First-principles data

[r2SCAN, against HSE06's band edges] ZnAlAsSe (R3m, rhombohedral), platinum incorporated on the aluminum sublattice: donor CTL below the CB minimum = 1.68 eV, acceptor ionization energy = 1.34 eV, distance of the deepest charge transition level from the closer band edge = 1.08 eV
[r²SCAN] L21-Ni2TiAl, (110) face: Ead (intact NH3, r2SCAN) = -1.30 eV
[an optimally tuned hybrid (PBE-based)] CsCd4As3 (P4/mmm, tetragonal): tuned fraction of short-range exact exchange = 21.6 %, spread Ω of the Wannier function used in the optimal tuning = 4.28 Å²
[r²SCAN] YSi2 (Cmcm, orthorhombic): V/N = 20.2 A^3/atom; vs lab value: YSi2 (P6/mmm): volume 17.71 Å³/atom (diffraction)
[r2SCAN+rVV10] Ca2Bi10O17 (P1, triclinic): ρ_calc = 8.38 g/cm^3, decomposition energy ΔEd (compound minus competing phases) = 38 meV/atom, E_coh per atom = 4.29 eV/atom
[r2SCAN+rVV10] Rb2Pb2Te3 (Pnma, orthorhombic): V/N = 40.1 A^3/atom
[r2SCANh] Ag4ZrIr3(SO4)8 (P-1, triclinic): calculated VBM–CBM gap = 2.70 eV
[r²SCAN] BaSrBi3 (Pnna, orthorhombic), (101) face (remark: on (101), N next to Ba and Sr, H to Bi and Sr): r2SCAN E_act for surface dissociation of NH3 (gas-phase initial state) = 0.52 eV, r2SCAN activation energy for dissociation of adsorbed NH3 = 1.34 eV, ETS(NH3 dissociation, r²SCAN) = 0.517 eV
[HSE06, as a correction to r2SCAN+rVV10] KDyTe2 (R-3m, rhombohedral), (10-14) face (remark: 4f levels left out): ionisation energy calculated with HSE06 = 4.78 eV, HSE06 electron affinity = 3.03 eV
[a learned potential, on a structure that it relaxed and DFT didn't] Ga2Ti5N3 (R-3m, rhombohedral), partner: Cu(111), face: (0 0 1): interfacial work of adhesion to (111)-oriented copper, with both relaxation and energies from an ML potential rather than DFT = 4.03 J m⁻²
[r²SCAN] Sc3GaN (Pm-3m, cubic), neutral nitrogen vacancy: net moment change per monovacancy (ΔM_vac) = 0.00 μB
[HSE] Cs2PbNb6Cl18 (R-3, rhombohedral): calculated VBM–CBM gap = 1.58 eV
[HSE] NaIn3As2Se2 (P-4m2): calculated VBM–CBM gap = 1.07 eV
[r²SCAN] Fe2Co13 (C2/m, monoclinic), (31-1) face: vacuum work function = 4.26 eV
[r2SCAN+rVV10] Cd3Se2S (Cc, monoclinic): shear modulus G = 15 GPa, elastic modulus = 41 GPa
[r²SCAN] TiNbAs (Pnma, orthorhombic), (012) face: surface energy σ = 1.97 J m⁻²